Calculated properties

Formula; Space group; System; Theory; Remark; Result; expt.
IrWO5; Amm2, orthorhombic; (001)-plane biaxial strain: -0.8%; DFT (PBEsol); -; cell volume per atom 12.9 Å^3/atom; -
RuPtPdNi; Pmmm, orthorhombic; -; DFT (PBEsol); -; lowest optical phonon frequency at Γ (imaginary shown as negative) 139.2 cm^-1; -
Ti3Zn; Pmm2; -; DFT (PBEsol); -; "cell parameter a 2.777 Å; unit-cell parameter b 4.656 Å; unit-cell parameter c 4.887 Å; density ρ 5.493 g/cc; ⟨d_NN⟩ 2.765 Å"; -
NbMo; R-3m, rhombohedral; -; PBE+D2; -; cell volume per atom 17.2 Å^3/atom; -
bcc W; -; -; LAK; -; cell volume per atom 16.2 Å^3/atom; volume = 15.85 Å³/atom (298 K, diffraction)
Na2TaNbO6; Pmm2, orthorhombic; -; SevenNet-l3i5 (machine-learned potential); -; ΔE_f -2.52 eV per atom; -
Ti2SiGe; C2/m, monoclinic; -; r2SCAN meta-GGA; -; "density of electronic states g(E) within roughly 0.2 eV on either side of the Fermi level 0.514 states/eV per atom; mean Fermi velocity ⟨v_F⟩ 3.591 10⁵ m/s"; -
MgInGe; F-43m; -; DFT (PBEsol); -; direction-averaged ρλ 8.746 10⁻¹⁶ Ω m²; -
MgZnO2; P-4m2; +1% biaxial strain in the (001) plane, other dimensions held; DFT-LDA; without LO-TO splitting; highest phonon wavenumber at q = 0 (without LO–TO splitting) 542 cm^-1; -
Fe3Si; Fm-3m; -; MACE-MPA-0 (machine-learned potential); -; lowest optical phonon frequency at Γ (imaginary shown as negative) 191.6 cm^-1; -
BaS2; C2/c, monoclinic; -; SevenNet-l3i5 (machine-learned potential); -; cell volume per atom 30.4 Å^3/atom; volume = 29.04 Å³/atom (diffraction)
V3Pb; P63/mmc, hexagonal; (0001)-plane biaxial strain: +1%; r2SCAN meta-GGA; -; out-of-plane strain normal to (0001) -0.662 %; -
SrCaZr2O6; P4/mmm, tetragonal; -; DFT (PBEsol); -; "density ρ 4.843 g/cc; ⟨d_NN⟩ 2.227 Å; cell parameter a 5.818 Å; unit-cell parameter c 4.114 Å; mean distance d_avg of the 6 nearest atoms from the Zr site 2.057 Å"; -
monoclinic BaBiO3; C2/m, monoclinic; (010)-plane biaxial strain: +2.4%; MACE-MPA-0 (machine-learned potential); -; "strain energy per atom 11.68 meV per atom; average of the two in-plane principal stresses (tension taken as positive) 4.409 GPa"; -
Mn3PdN; Pm-3m, cubic; constrained to the Mn3NiN lattice; DFT-LDA; -; "density of electronic states g(E) within roughly 0.2 eV on either side of the Fermi level 1.065 states/eV per atom; highest spin moment of any atom 0.000 Bohr magnetons"; -
Li2CoF5; C2/c; -; PBE+U; -; total magnetic moment per atom 0.00 μB/atom; -
antifluorite Cu2S; -; -; DFT (PBEsol); doubtful; "elastic stiffness c11 130.7 GPa; elastic stiffness c12 103.8 GPa; Hill-averaged Poisson ratio 0.399; longitudinal acoustic velocity (polycrystalline average) 4.756 km s⁻¹"; -
SnCl4; P2/c, monoclinic; (001)-plane biaxial strain: +1.6%; PBE+D3(BJ); -; "strain energy per atom 0.408 meV per atom; average of the two in-plane principal stresses (tension taken as positive) 0.271 GPa"; -
LiMg2Pt; Fm-3m, cubic; -; DFT (PBE); -; "density of electronic states g(E) within roughly 0.2 eV on either side of the Fermi level 0.365 states/eV per atom; mean Fermi velocity ⟨v_F⟩ 8.216 10⁵ m/s; arithmetic mean of the Voigt and Reuss shear moduli 34.71 GPa; VRH Young's modulus 89.65 GPa; elastic stiffness c11 94.87 GPa; elastic stiffness c12 59.91 GPa"; -
CsSnClI2; Pmmm, orthorhombic; -; PBE+D3(BJ); -; "polycrystalline transverse sound velocity 1.349 km s⁻¹; Debye temperature (elastic) 129.9 K"; -
V5B2Si T2 phase; -; (001)-plane biaxial strain: -2%; TPSS; -; density of electronic states g(E) within roughly 0.4 eV on either side of the Fermi level 0.450 states/eV per atom; -
Al2SeS; P-6m2; -; PBE+D4; -; average electron effective mass 0.81 m₀; -
Cs4GaNbBr12; R-3m, rhombohedral; -; optB88-vdW; -; cell volume per atom 34.5 Å^3/atom; -
HfTiSi2; Pmc21, orthorhombic; uniaxial strain ε = +2.4% along [100]; DFT (PBEsol); -; cell volume per atom 15.9 Å^3/atom; -
B1 NaBr; -; -; GW (G0W0@PBE); -; theoretical VBM–CBM gap 6.69 eV; band gap = 7.4 eV
ScSbTe2Se; -; freestanding sheet; r²SCAN+D3(BJ)-ATM; doubtful; IP 5.94 eV; -
InSe; -; sheet; HSE06@PBE; -; IP 6.39 eV; -
YSc2In3N6; P3m1; -; PET-MAD-S 1.6 (machine-learned potential); -; ΔE_f -1.04 eV per atom; -
SnGeTe2; R3m; -; PBE0; -; theoretical VBM–CBM gap 0.96 eV; -
Zn2SSe; R3m, rhombohedral; -; PET-OMAD-S (machine-learned potential); -; cell volume per atom 20.8 Å^3/atom; -
ε-FeSi; -; uniaxial strain ε = -4.5% along [111]; DFT (PBEsol); without LO-TO splitting; highest phonon wavenumber at q = 0 (without LO–TO splitting) 523 cm^-1; unstrained FeSi (cubic, P213): highest zone-centre phonon = 466 cm⁻¹ (single crystal, 20 K, infrared reflectivity with Kramers-Kronig analysis)
Hg6SSe4Te; P3m1, trigonal; -; Stillinger-Weber (force field); without LO-TO splitting; highest phonon wavenumber at q = 0 (without LO–TO splitting) 331 cm^-1; -